C6H20I4N2O2Pb (P21/c): calculated and measured properties

Volume. Calculations give 12.54 Å³/atom with r2SCAN+rVV10. Experiment gives 12.84 Å³/atom (173 K, diffraction).